DFT results

HSE06 predicts that CdHg₄MgTe₆ [P3m1, #156] has a volume of 35.1 Å³ per atom.
r2SCAN gives InAl3Sb2P2 [P3m1] (+1% uniaxial strain along [1-100]) a volume of 26.2 Å³ per atom.
r2SCAN gives Sc2AsTe [P63/mmc] (-3% biaxial strain in the (0001) plane) a volume of 22.0 Å³ per atom.
PET-MAD-S 1.6 (machine-learned potential) predicts that As₅Ga₅InP [P3m1, #156] has a volume of 23.3 Å³ per atom.
AM05 predicts that B₃KS₅ [P1, #1] has a volume of 20.8 Å³ per atom.
HSEsol predicts that Br₄Cs₃Fr [Cmmm, #65] has a volume of 47.5 Å³ per atom.
r2SCAN predicts that C₅Nb₂VW₂ [P3m1, #156] has a volume of 10.6 Å³ per atom.
r2SCAN+D3(BJ) predicts that HfNbSe4 [P2/m] has a volume of 23.4 Å³ per atom.
r2SCAN gives AgSTe₂ [Cm, #8] a volume of 26.8 Å³ per atom.
r2SCAN+SOC predicts that In2Ga3P4Sb [R3m] has a volume of 24.1 Å³ per atom.
r2SCAN predicts that F₆K₂Pd [P-3m1, #164] has a volume of 14.5 Å³ per atom. Measurements on F6K2Pd (P-3m1) find a volume of 14.68 Å³/atom (diffraction).
HSE06 predicts that PbS₂Se₃Sn₄ [Imm2, #44] (at 2 GPa) has a volume of 25.6 Å³ per atom.
r2SCAN gives PbTa₂ [I4/mmm, #139] a volume of 19.8 Å³ per atom.
PET-OMat-S+D3(BJ) (machine-learned potential) predicts that Bi₄BrI₃Se₄ [Cm, #8] has a volume of 33.9 Å³ per atom.
MACE-MPA-0 (machine-learned potential) gives zinc-blende BeTe (-0.75% uniaxial strain along [001]) a volume of 23.1 Å³ per atom.
PBEsol gives As₃SbSe₂Y₆ [C2, #5] a volume of 24.3 Å³ per atom.
HSE03+SOC predicts that V5Fe [Cmmm] has a volume of 12.4 Å³ per atom.
HSE06 predicts that Zr2N2Te [P63/mmc] (-2% biaxial strain in the (0001) plane) has a volume of 16.1 Å³ per atom.
PET-OMat-S (machine-learned potential) gives Al₂GaN₃ [P3m1, #156] (+2% biaxial strain in the (0001) plane) a volume of 11.4 Å³ per atom.
vdW-DF3-opt1 gives KScSe₂ [P-3m1, #164] a volume of 25.4 Å³ per atom.
HISS gives AgAuCuIn₂ [P3m1, #156] a volume of 19.7 Å³ per atom.
HSE06 predicts that TaRhNiCu [I-4m2] has a volume of 13.2 Å³ per atom.
PET-OMat-S (machine-learned potential) predicts that Ca2InGaN2 [P4mm] (at 6 GPa) has a volume of 16.3 Å³ per atom.
r2SCAN+rVV10 gives AsIn₄P₂Sb [I-42m, #121] a volume of 28.3 Å³ per atom.